Calculated properties

Compound; Space group; Case; Theory; Remark; Result; lab value
gamma-LiBO2; -; -; DFT (PBEsol); -; total (electronic + ionic) dielectric constant 7.7; -
Au5HBr4; I4/mmm; -; r2SCAN+D3(BJ); -; softest optical mode frequency at q = 0 (negative if unstable) -489.4 1/cm; -
Ga3Al3N4P2; Cm; -; rev-vdW-DF2; doubtful; density of states N(E) averaged over approximately EF ± 0.4 eV 0.033 states/eV per atom; -
wurtzite AlN; P63mc; -0.75% biaxial strain in the (0001) plane; AM05; -; average volume per atom 10.4 Å3/atom; unstrained AlN (P63mc): volume 10.43 Å³/atom (diffraction)